DFT results

Within r²SCAN, Hf$_{3}$Co$_{2}$In$_{3}$ (Cmcm, no. 63) is found to have a theoretical band gap of 0.00 eV.
Within HSE, Tb$_{2}$Ti$_{2}$O$_{5}$S$_{2}$ (I4/mmm, no. 139) (remark: 4f levels left out) is found to have a theoretical band gap of 1.91 eV.
ZnSc$_{2}$Se$_{4}$ spinel was studied in an optimally tuned hybrid with spin-orbit coupling, where its theoretical band gap equals 1.28 eV. As measured, ZnSc2Se4 (Fd-3m) has a band gap of 1.33 eV (powder, band-to-band photoluminescence peak).
CdZn$_{2}$O$_{3}$ (Cc, no. 9) was studied in HSE, where its theoretical band gap equals 1.72 eV.
Ba$_{3}$Al$_{2}$O$_{6}$ (I4/mmm, no. 139) was studied in r²SCAN, where its theoretical band gap equals 1.97 eV.
SmAgO$_{2}$ (R-3m, no. 166) was studied in r²SCAN (remark: 4f levels left out), where its theoretical band gap equals 2.93 eV.
Within evGW0, TlTaS$_{3}$ (Pnma, no. 62) is found to have a theoretical band gap of 1.22 eV. Experimentally, it has an optical gap of 0.78 eV (at an unstated temperature).
Within HSE, TaSbO$_{4}$ (Pnna, no. 52) is found to have a theoretical band gap of 4.15 eV. As measured, TaSbO4 (Pna21) has a band gap of 3.7 eV (powder, diffuse reflectance).
PrAu2Si2 (#139) was studied in r²SCAN (remark: 4f levels left out), where its theoretical band gap equals 0.00 eV. As measured, PrAu2Si2 (I4/mmm) has a band gap of 0 eV (metallic, no gap).
YAsO$_{3}$ (Pnma, no. 62) was studied in HSE, where its theoretical band gap equals 3.75 eV.
Within r²SCAN, Gd$_{2}$Hg (I4/mmm, no. 139) is found to have a theoretical band gap of 0.00 eV.
Within HSE, lithium oxalate (P2$_{1}$/c, no. 14) is found to have a theoretical band gap of 5.34 eV.